{"compound": "Al4Te2SeS", "space_group": "#156", "system": "on the lattice of Ga4Te2SeS", "method": "PBE+D3(BJ)", "CBM effective mass [mₑ]": 0.40}
{"compound": "Pb3NAs", "space_group": "Pnma", "method": "PBEsol", "near-Fermi-level density of states (DOS, window half-width ≈ 0.4 eV) [states/eV per atom]": 0.380}
{"compound": "PbBiO3", "space_group": "Pm-3m", "method": "SevenNet-l3i5 (machine-learned potential)", "bulk modulus K [GPa]": 110}
{"compound": "Hf2TiO6", "space_group": "P-3m1", "system": "on the lattice of Hf2ZrO6", "method": "PBEsol", "calculated electronic band gap [eV]": 1.74}
{"compound": "InGaPAs", "space_group": "Cm", "system": "+3% biaxial strain in the (001) plane, other dimensions held", "method": "PBE", "mean nearest-neighbour distance [Å]": 2.516, "distance from indium to the closest atom in its first coordination shell [Å]": 2.612, "longest In bond length in the first coordination shell [Å]": 2.714}
{"compound": "CrSBr", "system": "sheet", "method": "PBE", "EA [eV]": 5.31}
{"compound": "YNbO4", "space_group": "P2/c", "system": "+2% biaxial strain in the (010) plane, other dimensions held", "method": "PBEsol", "static relative permittivity": 19.1}
{"compound": "Fe2Co3Ni3", "space_group": "P-4m2", "method": "r²SCAN", "near-Fermi-level density of states (DOS, window half-width ≈ 0.2 eV) [states/eV per atom]": 0.625, "spin polarization P close to the Fermi level [%]": -60.13, "largest single-site spin moment (m_max) [Bohr magnetons]": 2.968}
{"compound": "L10 CoPt", "system": "no spin", "method": "LDA", "remark": "doubtful: it includes the strain energy of another functional's geometry", "E − E(FM start) [meV per Co atom]": 148.8}
{"compound": "HfZrSe4", "system": "sheet, +1% uniaxial strain along a shortest lattice vector", "method": "LDA", "remark": "without LO-TO splitting", "highest Γ-point phonon frequency [cm⁻¹]": 245}
{"compound": "CaSe", "space_group": "Fm-3m", "system": "on the lattice of CaS", "method": "HSE06", "calculated electronic band gap [eV]": 2.76, "experiment": "unstrained CaSe (NaCl structure, Fm-3m): band gap = 3.85 eV (2 K, indirect, X-Gamma)"}
{"compound": "VHfTa2Si2", "space_group": "#38", "system": "at 6 GPa", "method": "LAK", "near-Fermi-level density of states (DOS, window half-width ≈ 0.2 eV) [states/eV per atom]": 0.633}
{"compound": "InBN2", "space_group": "#115", "method": "PBE", "a-axis length [Å]": 2.946, "unit-cell edge length c [Å]": 4.696, "density ρ [g/cm3]": 6.260, "mean nearest-neighbour distance [Å]": 1.792, "distance from boron to the closest atom in its first coordination shell [Å]": 1.679, "longest B bond length in the first coordination shell [Å]": 1.679}
{"compound": "Sn2GeSi", "space_group": "#6", "system": "-3% uniaxial strain along [001]", "method": "PBE", "energy difference ΔE with respect to the unstrained lattice [meV atom⁻¹]": 8.588, "uniaxial tensile stress (negative in compression) [GPa]": -3.083}
{"compound": "K2Sn2PSb", "space_group": "#156", "method": "PBE", "a-axis length [Å]": 4.259, "unit-cell edge length c [Å]": 13.02, "density ρ [g/cm3]": 3.802, "mean nearest-neighbour distance [Å]": 3.013}
{"compound": "Li2GeMoO6", "space_group": "#148", "method": "r²SCAN", "orientationally averaged effective hole mass (harmonic average) [mₑ]": 1.949}
{"compound": "Nb2CGe", "space_group": "#194", "system": "on the lattice of Nb2CIn", "method": "r²SCAN", "near-Fermi-level density of states (DOS, window half-width ≈ 0.2 eV) [states/eV per atom]": 0.506}
{"compound": "V3Ge", "space_group": "#223", "system": "on the lattice of V3Sn", "method": "r²SCAN", "calculated electronic band gap [eV]": 0.00, "experiment": "unstrained V3Ge (Pm-3n): band gap = 0 eV (a metal, no gap)"}
{"compound": "Mg4VN4", "space_group": "#215", "system": "+1.2% biaxial strain in the (110) plane", "method": "optB88-vdW", "total magnetic moment per atom [μB/atom]": 0.11}
{"compound": "KI", "space_group": "#221", "method": "PBE", "CBM effective mass [mₑ]": 0.30, "experiment": "KI (Fm-3m): electron mass = 0.536 m_e (polaron mass, low temperature, cyclotron resonance)"}
{"compound": "VCd2Ge", "space_group": "P4/mmm", "method": "SevenNet-l3i5 (machine-learned potential)", "remark": "without LO-TO splitting", "highest Γ-point phonon frequency [cm⁻¹]": 153}
{"compound": "PbS", "system": "atomically thin sheet", "method": "PBEsol", "EA [eV]": 2.88}
{"compound": "NiAs-type MnSe", "space_group": "#194", "system": "+2% biaxial strain in the (0001) plane, other dimensions held", "method": "LDA", "largest single-site spin moment (m_max) [Bohr magnetons]": 3.986, "energy difference ΔE with respect to the unstrained lattice [meV atom⁻¹]": 6.363, "average in-plane normal stress (+ tensile, − compressive) [GPa]": 2.735}
{"compound": "GeSnI4", "system": "sheet, +1.5% biaxial strain in its plane", "method": "PBE+D3(BJ)", "IP [eV]": 5.91}
{"compound": "YCl3", "system": "atomically thin sheet", "method": "r²SCAN", "calculated minimum direct band gap [eV]": 5.646}
{"compound": "CGeSi", "space_group": "#74", "method": "RPBE", "near-Fermi-level density of states (DOS, window half-width ≈ 0.2 eV) [states/eV per atom]": 0.147}
{"compound": "ZrTiSiGe", "space_group": "#25", "method": "r²SCAN", "calculated electronic band gap [eV]": 0.00}
{"compound": "ThRh3", "space_group": "#221", "method": "PBEsol", "ΔE_f [eV per atom]": -0.68, "experiment": "formation enthalpy = -241 kJ/mol (high-temperature direct synthesis calorimetry)"}
{"compound": "Hf2Zr5N7", "space_group": "R-3m", "method": "LDA", "remark": "doubtful: it includes the strain energy of another functional's geometry", "ΔE_f [eV per atom]": -2.40}
{"compound": "Ba2ZrSnO6", "space_group": "#123", "method": "HSE06@PBE", "calculated electronic band gap [eV]": 5.39, "experiment": "BaZr0.5Sn0.5O3 (alloy, Pm-3m): band gap = 4.2 eV (UV-vis diffuse reflectance at room temperature)"}
{"compound": "MoReS2Se2", "space_group": "#156", "method": "PBE+D3(BJ)", "average volume per atom [Å^3/atom]": 18.4}
{"compound": "ceria (CeO2)", "space_group": "#225", "system": "+1% biaxial strain in the (111) plane", "method": "MS2", "remark": "doubtful", "orientationally averaged effective hole mass (harmonic average) [mₑ]": 1.386}